Simulation summary

Task: estimate the MACE-MPA-0 (machine-learned potential) result for neutral Cu_i in sinoite (Si2N2O) (30-atom supercell, referenced to the pure elements).
Answer: defect formation energy 2.72 eV

Q: What does PBEsol give for chalcostibite CuSbS2?
A: The enthalpy of formation is -0.30 eV/atom.
In experiments on CuSbS2 (Pnma), the formation enthalpy is -126.9 kJ/mol (powder, 298 K, EMF with a Cu+ solid electrolyte).